Computed values

Crystal	Space group	Case	Functional	Remark	Formation enthalpy [eV per atom]	experiment
MoReS4	Pmmn, no. 59	-	rev-vdW-DF2	-	-0.74	-
CoNi2Cu2	P-3m1, no. 164	-	r²SCAN	-	0.02	-
MoCoGa	F-43m, no. 216	-	r²SCAN	-	-0.09	-
LaBrI2	P21/m, no. 11	-	r²SCAN+D4	doubtful: it includes the strain energy of another functional's geometry	-2.19	-
Cu2SnS3	Cmc21	-	MS1	doubtful: it includes the strain energy of another functional's geometry	-0.27	Cu2SnS3 (Cc): formation enthalpy -264 kJ/mol (from its formation enthalpy from sulphides)
Ni4AgAl5	P4/mmm, no. 123	-	TM	doubtful: it includes the strain energy of another functional's geometry	-0.53	-
AuCoS2	R-3m, no. 166	-	GAM	doubtful: it includes the strain energy of another functional's geometry	0.02	-
In5AsSb4	I-4, no. 82	-	r²SCAN+D4	-	-0.25	-
CSi3	Pmmn, no. 59	-	HSE	doubtful: it includes the strain energy of another functional's geometry	0.15	-
Ni2ZrGe2	I4/mmm, no. 139	-	HSE	doubtful: it includes the strain energy of another functional's geometry	-0.63	-
BaAg2F12	P-4m2, no. 115	-	PET-MAD-S 1.6+D3(BJ) (machine-learned potential)	-	-1.47	-
Be2Cd2Sn3PbAs8	C2	-	r²SCAN	-	-0.18	-
Pt3Ag5	Cmmm	-	HSE	-	0.00	-
Y3Ag2In	P4/mmm, no. 123	-	TM	doubtful: it includes the strain energy of another functional's geometry	-0.37	-
SrRuIrGa2	I-4m2	-	PET-OMat-S (machine-learned potential)	-	-0.37	-
CaFe2SiP	I4mm, no. 107	-	PET-OMat-S (machine-learned potential)	-	-0.67	-
SrCaAg4Ge2S8	P222, no. 16	-	LDA	-	-0.80	-
Ga4Se3S	Cm	sheet, 1 layer	PET-OMat-S+D3(BJ) (machine-learned potential)	-	-0.54	-
Cu4GaFe3S8	C2, no. 5	-	r²SCAN	not the ground state	-0.53	-
BaAuSbTe3	P21/m	-	GGA-PBEsol	-	-0.63	-
GaAl3As2Sb2	Cm, no. 8	-	TM	-	-0.18	-
Cu8In	I4/mmm, no. 139	-	BEEF-vdW	doubtful: it includes the strain energy of another functional's geometry	0.05	-
CoRu3Ni2Ga6	I4mm	-	r²SCAN	doubtful: it includes the strain energy of another functional's geometry	-0.34	-
ZnCd3SSeTe2	Pm, no. 6	-	GGA-PBEsol	-	-0.46	-